Calculated properties

As measured, undoped Li3TaO4 (alloy, Fm-3m) has a band gap of 4.65 eV.
Q: What does DFT (PBEsol) give for O-site P (5-fold site) in Li3TaO4 (trilithium tantalate) [P2/c] (1/16 substitution) (remark: doubtful)?
A: The calculated largest spacing between adjacent energy levels near the Fermi level is 1.714 eV.

Q: What does PBE0 give for InGaAsSb [Pmm2]?
A: The calculated largest spacing between adjacent energy levels near the Fermi level is 0.755 eV and the calculated HOMO-LUMO energy gap ΔEHL is 0.755 eV.